tetragonal Ba3Zr2Se2S5 (#136)
functional: r²SCAN
volume: 27.7 Å³/atom

CuNiO2 (C2/m)
functional: r2SCAN+U
volume: 9.6 Å³/atom

orthorhombic Eu3GaO (#74)
functional: r²SCAN
volume: 24.2 Å³/atom

orthorhombic CsCeZnSe2S (#63)
functional: r²SCAN
volume: 31.0 Å³/atom

trigonal Cu5O3 (#164)
functional: r²SCAN
volume: 12.9 Å³/atom

hexagonal B10O9N4 (#189)
functional: r²SCAN
volume: 12.2 Å³/atom

rhombohedral CuTiS2 (#160)
functional: r²SCAN
volume: 16.4 Å³/atom

orthorhombic Pd3AuS4 (#47)
functional: r²SCAN
volume: 19.6 Å³/atom

ScZrRh2SbTe (P-4m2)
functional: r2SCAN+rVV10
volume: 20.5 Å³/atom

La2SnO (P21/c)
functional: r²SCAN
volume: 28.8 Å³/atom

monoclinic LiGdCu8Mg2Si4Te4Se12 (#6)
functional: r²SCAN
volume: 23.2 Å³/atom

tetragonal CoNi4 (#87)
functional: r²SCAN
volume: 10.5 Å³/atom

hexagonal In3Hf6N4 (#187)
functional: r²SCAN
volume: 15.8 Å³/atom

monoclinic ordered W0.5Mo0.5O3 (#11)
functional: r2SCAN+rVV10
volume: 12.3 Å³/atom

tetragonal Au2Cr3O12 (#88)
functional: r2SCAN+U
volume: 26.5 Å³/atom

cubic Cs3RbTe (#221)
functional: r2SCAN+rVV10
volume: 84.6 Å³/atom

trigonal Sc3Hg4N2 (#164)
functional: r2SCAN+rVV10
volume: 17.2 Å³/atom

cubic Cs2AgGe3Sb (#198)
functional: r²SCAN
volume: 33.5 Å³/atom

ScNi3B2 (P6/mmm)
functional: r²SCAN
volume: 10.3 Å³/atom

orthorhombic PbHf2SnSe2S4 (#31)
functional: r2SCAN+rVV10
volume: 24.4 Å³/atom

trigonal Ni12GaTe20Cl3 (#164)
functional: vdW-DF-cx
volume: 23.5 Å³/atom

LuMn26Co27 (Pm-3m)
functional: r²SCAN
volume: 11.7 Å³/atom

rhombohedral LiMnSc3HfTe8 (#160)
functional: r²SCAN
volume: 30.8 Å³/atom

cubic LiNbFeSi (#216)
functional: r²SCAN
volume: 12.1 Å³/atom

orthorhombic tin telluride (SnTe) (#40)
functional: r2SCAN+rVV10
volume: 32.1 Å³/atom
measured: SnTe (Fm-3m): volume = 31.11 Å³/atom (diffraction)

TaRh6In5 (P4/mmm)
functional: r²SCAN
volume: 16.4 Å³/atom

triclinic Cs2NiPt3Ge4 (#1)
functional: r²SCAN
volume: 25.6 Å³/atom

delafossite CuCoO2, spin polarization neglected
functional: r2SCAN+U
volume: 9.8 Å³/atom
measured: CuCoO2 (R-3m): volume = 10.05 Å³/atom (diffraction)

monoclinic La5Tl2 (#15)
functional: r²SCAN
volume: 33.7 Å³/atom

rhombohedral Nd12ScMg45 (#160)
functional: r²SCAN
volume: 25.9 Å³/atom

orthorhombic CBTS (BaCu2SnS4) (#40)
functional: HSE
volume: 23.7 Å³/atom

Ag8Ru8O27 (Pm)
functional: r²SCAN
volume: 11.9 Å³/atom